Calculated properties

ScInO3(11-20) surface [R3c, no. 161], d_slab = 10.8 Å; HSEsol; computed energy gap: 3.41 eV
ScAlO3 [R3c, no. 161]; PBE; computed energy gap: 4.67 eV
TlPbI3 [Cmcm, no. 63]; r2SCAN+rVV10; computed energy gap: 2.49 eV; vs lab value: band gap 2.25 eV (single crystal)
antifluorite Rb2S [Fm-3m], (111) surface, 9.0 Å film; PBE+D4; computed energy gap: 1.80 eV
β-Si3N4(0001) surface [P6_3/m, no. 176], d_slab = 7.3 Å; HSE06; computed energy gap: 3.22 eV; vs lab value: bulk Si3N4 (amorphous): band gap 5.0 eV (298 K)
ZrCl4 [P2/c, no. 13]; HSE06@PBE; computed energy gap: 5.17 eV
CdZnSe2(11-20) surface [P3m1, no. 156], d_slab = 4.1 Å; PBEsol; computed energy gap: 2.39 eV; vs lab value: bulk CdZnSe2 (alloy, F-43m): band gap 2.1 eV (experimental value quoted from Adachi's 2009 compilation)
SnS2 [Fd-3m, no. 227]; PBE; computed energy gap: 1.22 eV; vs lab value: SnS2 (P-3m1): band gap 2.2 eV (n-type)
SnSiO4(100) surface [Pmn2_1, no. 31], d_slab = 4.4 Å; TPSS (remark: doubtful: the gap is so narrow that the bands may be crossed or inverted); computed energy gap: 0.11 eV
InGaSe2 [P-3m1], sheet, 3 layers; LDA; computed energy gap: 0.72 eV
Hf6ZrSnO16 [Amm2, no. 38]; PBEsol; computed energy gap: 3.92 eV
PbBr2 [P6_3mc, no. 186], isolated sheet, thickness 1 layer; HSE03; computed energy gap: 3.54 eV; vs lab value: bulk PbBr2 (Pnma): optical gap 3.93 eV (8 K, two-photon excitation spectroscopy)
LiInO2 [I4_1/amd, no. 141]; HSE06@PBE; computed energy gap: 3.33 eV; vs lab value: optical gap 4.0 eV (from a Tauc plot, at an unstated temperature, by diffuse reflectance, on a powder)
rutile TiO2; PBEsol; computed energy gap: 1.82 eV; vs lab value: band gap 3.0 eV (rutile)
CdTe; PBE0; computed energy gap: 2.11 eV; vs lab value: band gap 1.47 eV (300 K)
CdZnTe2 [R3m, no. 160]; PBE0@PBE; computed energy gap: 2.25 eV
Pd2TeSe3 [P2_1, no. 4]; PBE+rVV10L; computed energy gap: 0.00 eV
In2TeSe [R3m, no. 160], isolated sheet, 2 layers thick; HSE06@PBE; computed energy gap: 1.33 eV
YInF6 [C2, no. 5]; HSE03; computed energy gap: 6.53 eV
Al2AsP [P-4m2, no. 115]; GW (G0W0@PBEsol); computed energy gap: 1.80 eV
AlBP2(11-20) surface [P3m1, no. 156], d_slab = 10.5 Å; HSE06@PBE; computed energy gap: 1.44 eV
InBP2(11-20) surface [R3m, no. 160], d_slab = 5.4 Å; PBEsol; computed energy gap: 0.19 eV
Si7Ge2C2Sn3 [Cm]; HSEsol (remark: doubtful: the step to a band edge, which was taken from another method's bands, may not hold here); computed energy gap: 0.00 eV
lonsdaleite (C), (0001)-oriented surface, hydrogen-terminated film, 14.6 Å thick; HSE06@PBE; computed energy gap: 2.97 eV; vs lab value: bulk C (diamond, Fd-3m): band gap 5.3 eV (298 K)
TaNbN(11-20) surface [P3m1, no. 156], d_slab = 6.2 Å; r2SCAN+SOC; computed energy gap: 0.00 eV
wolframite-type ScNbO4 [P2/c], (001) surface, 5.1 Å film; PBEsol; computed energy gap: 2.85 eV; vs lab value: bulk ScNbO4 (monoclinic wolframite-type, P2/c): band gap 4.8 eV (powder, UV-vis diffuse reflectance)
BN [P-6m2, no. 187], isolated sheet, thickness 1 layer; HSE06; computed energy gap: 5.66 eV; vs lab value: BN (P-6m2): optical gap 5.83 eV (film, 1 layer, UV-vis absorption)
WMoO5 [Amm2], (010) surface, 9.3 Å film; r2SCAN; computed energy gap: 0.00 eV
CuS2 [Pnnm, no. 58]; r2SCAN; computed energy gap: 0.00 eV; vs lab value: CuS2 (pyrite, Pa-3): band gap 0 eV (a metal, no gap)
AlIn5P6 [P31m, no. 157]; PBE; computed energy gap: 0.87 eV
GaAl2PAs2(11-20) surface [P3m1, no. 156], d_slab = 5.9 Å; rev-vdW-DF2; computed energy gap: 0.35 eV
defect chalcopyrite ZnGa2Te4 [I-4, no. 82]; PBEsol0; computed energy gap: 2.32 eV; vs lab value: band gap 1.35 eV (defect chalcopyrite, 298 K, structure uncertain)